Calculated properties

Q: What does MACE-MPA-0 (machine-learned potential) give for rock salt yttrium(III) nitride (remark: without LO-TO splitting)?
A: The highest Γ-point phonon frequency is 198 cm^-1.

Task: estimate the modified Tersoff (force field) result for hexagonal diamond elemental silicon (space group P63/mmc, #194) ((0001) in-plane biaxial strain of -2.25%) (remark: without LO-TO splitting).
Answer: highest Γ-point phonon frequency 641 cm^-1
In experiments on unstrained Si (4-layer polytype, P63/mmc), the highest zone-centre phonon is 516 cm⁻¹ (powder, Raman at room temperature).

Q: What does r2SCAN give for CuAu-ordered Ga2AsSb (space group P-4m2) (+1.2% biaxial strain in the (001) plane) (remark: without LO-TO splitting)?
A: The highest Γ-point phonon frequency is 240 cm^-1.

Task: estimate the PBE result for InAlO3 (space group I4/mcm, #140) (remark: without LO-TO splitting).
Answer: highest Γ-point phonon frequency 858 cm^-1

Q: What does PBEsol give for AlGaO3 (space group R3c, #161) ((11-20) in-plane biaxial strain of -1%) (remark: without LO-TO splitting)?
A: The highest Γ-point phonon frequency is 720 cm^-1.

Q: What does LDA give for SnHgSTe (space group R3m) (remark: without LO-TO splitting)?
A: The highest Γ-point phonon frequency is 238 cm^-1.

Task: estimate the PET-OMAD-S (machine-learned potential) result for CaHfCd2Sn4 (space group P4/mmm, #123) (remark: without LO-TO splitting).
Answer: highest Γ-point phonon frequency 194 cm^-1

Task: estimate the PBEsol result for Al4NPAs2 (space group R3m) (remark: without LO-TO splitting).
Answer: highest Γ-point phonon frequency 676 cm^-1

Q: What does PBEsol give for AlBN2 (space group R3m, #160) (+1% [0001] uniaxial strain) (remark: without LO-TO splitting)?
A: The highest Γ-point phonon frequency is 1002 cm^-1.

Task: estimate the PBE result for CdZnS2 (space group P-4m2, #115) (remark: without LO-TO splitting).
Answer: highest Γ-point phonon frequency 292 cm^-1

Task: estimate the LDA result for SiSn (space group R-3m) (remark: without LO-TO splitting).
Answer: highest Γ-point phonon frequency 450 cm^-1

Q: What does MACE-MPA-0 (machine-learned potential) give for TlSr2AsCl2 (space group P-6m2, #187) (remark: without LO-TO splitting)?
A: The highest Γ-point phonon frequency is 188 cm^-1.

Q: What does MACE-MPA-0 (machine-learned potential) give for SiGe (space group Pm, #6) (remark: without LO-TO splitting)?
A: The highest Γ-point phonon frequency is 402 cm^-1.
In the lab, Si0.5Ge0.5 (diamond-type random alloy, Fd-3m) shows a highest zone-centre phonon of 490 cm⁻¹ (film, 300 K, Raman scattering).

Q: What does GFN1-xTB (tight binding) give for CaF2-type nickel disilicide (remark: without LO-TO splitting)?
A: The highest Γ-point phonon frequency is 185 cm^-1.

Q: What does PBEsol give for ScAlPAs (space group Pmm2) (remark: without LO-TO splitting)?
A: The highest Γ-point phonon frequency is 366 cm^-1.

Q: What does PBEsol give for Cd4Mg2SeS5 (space group P3m1) (remark: without LO-TO splitting)?
A: The highest Γ-point phonon frequency is 369 cm^-1.